MnFe2Pd4Ni5 (Pmm2), Co dopant on a Ni site (Co(Ni)) (next to 4 Fe, 4 Ni and 4 Pd), with 5% cobalt by DFT-PBEsol => lattice constant a 3.633 Å, lattice constant b 3.665 Å, lattice constant c 11.07 Å, mean distance from the doped site to its 12 nearest neighbours 2.554 Å, change in volume per atom -0.019 %
GeSb2Se4 (R3m), In dopant on a Ge site (In(Ge)), on 1 of 4 sublattice sites by rev-vdW-DF2 => lattice constant a 4.039 Å, lattice constant c 38.84 Å, mean distance from the doped site to its 3 nearest neighbours 2.746 Å, change in volume per atom 0.617 %
FeCo3S8 (R-3) by DFT-PBEsol => lattice constant a 7.607 Å, lattice constant c 9.321 Å
PtPd2NiSi4 (P4mm), Sb dopant on a Si site (Sb(Si)) (next to 4 Ni, 1 Pd, 1 Pt and 4 Si), 6.25% Sb doping, -2.4% biaxial strain in the (001) plane by DFT-PBEsol => lattice constant a 3.232 Å, lattice constant c 10.20 Å, mean distance from the doped site to its 10 nearest neighbours 2.676 Å, change in volume per atom 1.856 %
C (carbon), As on a lattice site (As(C)) in a sheet, on 1 of 54 sublattice sites by DFT-PBE => lattice constant a 2.469 Å, height between the outermost atoms 1.819 Å, mean distance from the doped site to its 3 nearest neighbours 1.918 Å, change in area per atom 0.180 %
Al3GaSb2As2 (Fmm2) by DFT-PBE => lattice constant a 8.455 Å, lattice constant b 8.473 Å, lattice constant c 11.97 Å
InScZnO4 (R3m) by DFT-PBEsol => lattice constant a 3.392 Å, lattice constant c 26.36 Å, density 5.482 g/cm³, mean distance to the nearest neighbour 2.025 Å, mean distance from Sc to its 5 nearest neighbours 2.019 Å
tetragonal silicon disulfide by DFT-PBEsol => lattice constant a 5.502 Å, lattice constant c 8.605 Å; vs observed: a = 5.42, c = 8.718 Å (X-ray diffraction)
monoclinic BaBiO3 (C2/m), N substituting for O (3-fold site), 16.7% N by DFT-r2SCAN => lattice constant a 10.54 Å, lattice constant b 6.129 Å, mean distance from the doped site to its 2 nearest neighbours 2.116 Å, change in volume per atom -2.607 %
InSe (indium monoselenide) (R3m) by PBE+D3(BJ) => lattice constant a 4.025 Å, lattice constant c 24.82 Å, density 5.543 g/cm³, mean distance to the nearest neighbour 2.655 Å, mean spacing of the layers 8.275 Å; vs observed: a = 4.005, c = 24.96 Å (rhombohedral, X-ray diffraction), density = 5.53 g/cm³ (rhombohedral)
AlGa3N2P2 (Pm), As dopant on a P site (As(P)) (next to 4 Ga), on 1 of 8 sublattice sites by DFT-PBEsol => lattice constant a 5.659 Å, lattice constant b 3.463 Å, lattice constant c 6.183 Å, mean distance from the doped site to its 4 nearest neighbours 2.364 Å, change in volume per atom 0.792 %
ZrNi4Sn (F-43m), Sb dopant on a Sn site (Sb(Sn)), on 1 of 4 sublattice sites by DFT-r2SCAN => lattice constant a 6.877 Å, mean distance from the doped site to its 16 nearest neighbours 2.895 Å, change in volume per atom 0.377 %
InGaAlN3 (P3m1) by DFT-PBEsol => lattice constant a 3.268 Å, lattice constant c 16.07 Å
PtPdSn8 (C222) by DFT-PBE => lattice constant a 6.546 Å, lattice constant b 11.65 Å, lattice constant c 6.532 Å, density 8.343 g/cm³, mean distance to the nearest neighbour 2.832 Å, shortest distance between two atoms 2.830 Å
Hf3Ni2Si3 (Cmcm) by DFT (LDA) => lattice constant a 3.777 Å, lattice constant b 9.665 Å, lattice constant c 12.71 Å; vs observed: a = 3.831, b = 9.862, c = 13.003 Å (diffraction, on the paper's own axes)
SnSiO4 (Cmmm) by DFT-PBEsol => lattice constant a 6.278 Å, lattice constant b 6.436 Å, lattice constant c 2.956 Å